DFT-r2SCAN predicts that ScNi4Sb (scandium nickel antimonide) in F-43m has a volume of 13 A^3/atom.
DFT-r2SCAN predicts that Ti4CoZn in P4/mmm has a volume of 15 A^3/atom.
DFT-r2SCAN predicts that AgCrIO6 in P-31c has a volume of 12 A^3/atom.
r2SCAN+rVV10 gives RbSrMgI5 (rubidium strontium magnesium iodide) in C2/c a volume of 46 A^3/atom.
r2SCAN+rVV10 predicts that FeIrSb6 (iron iridium antimonide) in C2/m has a volume of 25 A^3/atom.
r2SCAN+rVV10 predicts that La4GeS3 in R-3m has a volume of 27 A^3/atom.
r2SCAN+rVV10 predicts that HfTe6Cl6 in Pbcm has a volume of 30 A^3/atom. When it is measured, the volume is 30.30 Å³/atom (diffraction).
DFT-r2SCAN gives intermetallic Ca3Ni7Sn2 in R-3m a volume of 16 A^3/atom.
DFT-r2SCAN predicts that Ba3GaAlSi2 (barium gallium aluminum silicide) in Imm2 has a volume of 31 A^3/atom.
DFT-r2SCAN predicts that intermetallic Hf3MoMn8 in P1 has a volume of 15 A^3/atom.
DFT-r2SCAN predicts that intermetallic Sc4ZnGa in P21/m has a volume of 20 A^3/atom.
DFT-r2SCAN predicts that intermetallic In3Sn in P4/mmm has a volume of 27 A^3/atom.
r2SCAN+rVV10 predicts that C16H12Cu2HgI4N2S in C2/c has a volume of 15 A^3/atom.
r2SCAN+rVV10 predicts that Cs3PrPm2S6 in C2/m has a volume of 31 A^3/atom.
DFT-r2SCAN predicts that Na2AgNpS4 (sodium silver neptunium sulfide) in P2/m has a volume of 22 A^3/atom.
r2SCAN+rVV10 gives Tl5AcSe4 (thallium actinium selenide) in C2/m a volume of 32 A^3/atom.
r2SCAN+rVV10 gives C14H19NO5S in P21 a volume of 9 A^3/atom.
DFT-r2SCAN gives Rb3Nd2YO6 (rubidium neodymium yttrium oxide) in C2/m a volume of 18 A^3/atom.
DFT-r2SCAN predicts that sodium aluminum tetrafluoride in P21/c has a volume of 11 A^3/atom. As measured, NaAlF4 (Cmcm) has a volume of 11.86 Å³/atom (293 K, diffraction).
r2SCAN+rVV10 predicts that Rb2AgVTe4 in Fddd has a volume of 36 A^3/atom.
DFT-r2SCAN gives KIrPtGe2 in I-4m2 a volume of 22 A^3/atom.
DFT-r2SCAN predicts that intermetallic Nb2RhZn in Pmmm has a volume of 16 A^3/atom.
r2SCAN+rVV10 predicts that KTlB2Br8 in R-3 has a volume of 30 A^3/atom.
DFT-r2SCAN predicts that Hf4Fe7Ge6 in Im-3m has a volume of 15 A^3/atom.
DFT-r2SCAN predicts that MoMnNi2P4 (molybdenum manganese nickel phosphide) in Pmm2 has a volume of 13 A^3/atom.
DFT-r2SCAN predicts that ordered Ti2Se2.5S0.5 in C2/m has a volume of 20 A^3/atom.
DFT-r2SCAN gives intermetallic Ba2CaPd4In3 in P-4m2 a volume of 26 A^3/atom.
DFT-r2SCAN gives Y2Pt3AuGe4 (yttrium platinum gold germanide) in P-4m2 a volume of 19 A^3/atom.
DFT-r2SCAN gives Nb2Te2Se in C2/m a volume of 24 A^3/atom.
DFT-r2SCAN predicts that Sc3AsN in Cmcm has a volume of 16 A^3/atom.
DFT-r2SCAN gives K2MgPb in Cmcm a volume of 40 A^3/atom.
r2SCAN+rVV10 predicts that Cs2PbCdBr6 in Fm-3m has a volume of 37 A^3/atom.